[PET-MAD-S 1.6 (machine-learned potential)] rock-salt CsF (Fm-3m), +0.75% biaxial strain in the (001) plane: V/N = 27.6 Å³ per atom; vs lab value: unstrained CsF (Fm-3m): volume = 27.11 Å³/atom (diffraction)
[PET-OMAD-S (machine-learned potential)] Rb2PdO2 (Immm): V/N = 17.6 Å³ per atom
[DFT (PBEsol)] BaAu2Ge2 (I4/mmm, No. 139): V/N = 22.2 Å³ per atom
[r2SCAN+rVV10] Ge3SnC4 (P-6m2): V/N = 16.6 Å³ per atom
[DFT (PBEsol)] CdAs2O6 (P-31m, No. 162): V/N = 11.2 Å³ per atom; vs lab value: volume = 10.91 Å³/atom (293 K, diffraction)
[r2SCAN meta-GGA] Ca2PdO4 (Cmmm): V/N = 14.3 Å³ per atom
[PET-OMAD-S (machine-learned potential)] Li2RhGa (F-43m): V/N = 12.9 Å³ per atom; vs lab value: volume = 13.72 Å³/atom (diffraction)
[r2SCAN meta-GGA] Zn3Ta2O8 (Cmce, No. 64): V/N = 12.1 Å³ per atom; vs lab value: Zn3Ta2O8 (C2/c): volume = 12.26 Å³/atom (diffraction)
[DFT (PBEsol)] BaPbS2 (Pm, No. 6): V/N = 29.5 Å³ per atom
[SevenNet-0 (machine-learned potential)] Ca2In4SO7 (R3m, No. 160): V/N = 15.6 Å³ per atom
[TM] ordered Nb2.5Ta0.5Ir (P-4m2, No. 115): V/N = 16.9 Å³ per atom
[DFT (PBEsol)] OsB2 (P63/mmc): V/N = 8.9 Å³ per atom; vs lab value: OsB2 (Pmmn): volume = 9.18 Å³/atom (diffraction)
[LAK] ordered W0.5Mo0.5Co (Cmmm, No. 65): V/N = 13.3 Å³ per atom
[rVV10] hexagonal La2O3, +1.6% biaxial strain in the (10-10) plane: V/N = 17.1 Å³ per atom; vs lab value: unstrained La2O3 (Ia-3): volume = 18.62 Å³/atom (diffraction)
[HSE06 hybrid DFT] Cs2Ag2HfSe2S2 (C2, No. 5): V/N = 31.6 Å³ per atom
[DFT (PBEsol)] LaTiO (P4/nmm, No. 129): V/N = 17.3 Å³ per atom
[DFT (PBEsol)] CdSnSSe (R-3m, No. 166): V/N = 23.0 Å³ per atom
[revTPSS] MgHf2Rh (P4mm, No. 99), at 6 GPa: V/N = 17.8 Å³ per atom
[r2SCAN meta-GGA] ordered Mg0.25Cd0.5Zn0.25O (Imma, No. 74): V/N = 11.3 Å³ per atom
[rev-vdW-DF2] YNi2Al (P6_3/mmc, No. 194): V/N = 16.4 Å³ per atom
[revTPSS] AgAlSe2 (P3m1, No. 156), +1.5% uniaxial strain along [1-100]: V/N = 21.3 Å³ per atom; vs lab value: unstrained AgAlSe2 (I-42d): volume = 23.83 Å³/atom (diffraction)
[DFT (PBEsol)] TaWRu4Pt2 (I4/mmm): V/N = 14.4 Å³ per atom
[optB86b-vdW] MgIn2Se4 (Fd-3m, No. 227): V/N = 26.2 Å³ per atom
[HSE06 hybrid DFT] ordered BeS0.5Se0.5 (P-4m2, No. 115): V/N = 15.6 Å³ per atom
[SevenNet-0+D3(BJ) (machine-learned potential)] ZnCd2O3 (Cmc2_1, No. 36): V/N = 15.0 Å³ per atom
[EAM (force field)] AuAg (Pmma, No. 51): V/N = 16.9 Å³ per atom
[r2SCAN+D3(BJ)-ATM] Rb4OBrI (I4mm): V/N = 37.6 Å³ per atom
[r2SCAN meta-GGA] ZrZn (P4/mmm, No. 123): V/N = 18.4 Å³ per atom; vs lab value: ZrZn (Pm-3m): volume = 18.56 Å³/atom (diffraction)
[HSE06 hybrid DFT] ScInZr2C4 (Cmmm, No. 65): V/N = 13.1 Å³ per atom
[DFT (PBEsol)] LiCd2InS4 (I-42m, No. 121): V/N = 23.6 Å³ per atom
[r2SCAN meta-GGA] Ta3MoRu4Au4 (Imm2, No. 44): V/N = 16.2 Å³ per atom
[PET-OMat-S (machine-learned potential)] Sn5Ge4Pb3 (Cm, No. 8): V/N = 33.9 Å³ per atom